r²SCAN predicts that CuSn3 (No. 12) has a density of states within about 0.2 eV of the Fermi level of 0.426 states/eV per atom. In experiments on SrO (Fm-3m) at ambient pressure, the volume is 17.19 Å³/atom (298 K, diffraction). GGA-PBE predicts that rock-salt SrO (No. 225) (under 8 GPa) has a volume of 16 Å³/atom. MACE-MPA-0 (machine-learned potential) gives LaGdB12 (No. 225) (+1% [110] uniaxial strain) a volume of 10 Å³/atom. GGA-PBE gives Fe6GaSn (No. 187) (opposite spins on successive (0001) layers) a density of states within about 0.2 eV of the Fermi level of 1.123 states/eV per atom, a spin polarisation near the Fermi level of -0.88 % and a largest spin moment on one atom of 1.876 μB. GGA-PBEsol gives ZrO2 (P42/nmc) (+0.5% uniaxial strain along [001]) (remark: doubtful) a hole mass (harmonic mean over directions) of 1.206 m_e. GGA-PBEsol gives a sheet of TaWTe4 (-1% biaxial strain in its plane) a mean distance to the nearest neighbour of 2.733 Å, a height between the outermost atoms of 3.858 Å, a shortest distance from W to its first shell of neighbours of 2.720 Å and a longest distance from W to its first shell of neighbours of 2.736 Å. GGA-PBE predicts that ordered Hg0.25Zn0.75S (No. 8) has a mean electron effective mass of 0.14 m_e. GGA-PBEsol gives Pb3HfZrSnO9 (No. 156) a hole mass (harmonic mean over directions) of 0.913 m_e. GGA-PBEsol predicts that TaSnSe4 (No. 164) (ε_biax = -3% in the (0001) plane) has a density of states within about 0.2 eV of the Fermi level of 0.304 states/eV per atom. r²SCAN gives ordered RuGe0.25Si0.75 (No. 146) (ε_biax = +3.6% in the (11-20) plane) (remark: doubtful: so small a gap may close between the k-points) a calculated band gap of 0.1 eV. r²SCAN predicts that FeAl (Pm-3m) (+2% uniaxial strain along [001]) (remark: without LO-TO splitting) has a highest zone-center phonon frequency of 399 cm-1. GGA-PBE predicts that YScGaN3 (No. 156) (-3% biaxial (0001) strain at constant perpendicular cell length) has a mean distance to the nearest neighbour of 2.216 Å, a shortest distance from Y to its first shell of neighbours of 2.327 Å and a longest distance from Y to its first shell of neighbours of 2.333 Å. revTPSS predicts that Co4C2AsCl (P-6m2) has a calculated band gap of 0.0 eV. SCAN predicts that Sr2ZrPbO6 (No. 25) has a calculated smallest direct gap of 1.721 eV. LDA predicts that Ge2SbAlTe5 (No. 156) (ordered P3m1 structure with 30% unlike-atom pairs) (remark: doubtful: it includes the strain energy of another functional's geometry) has an energy relative to the P3m1 order with 20% unlike pairs of 7.105 meV/atom. In experiments on MnSb (P63/mmc), the saturation moment per atom is 1.76 μB (extrapolated to 0 K). GGA-PBEsol gives MnSb (No. 194) (P63/mmc symmetry prior to optimization) a net magnetic moment of 1.4 μB/atom.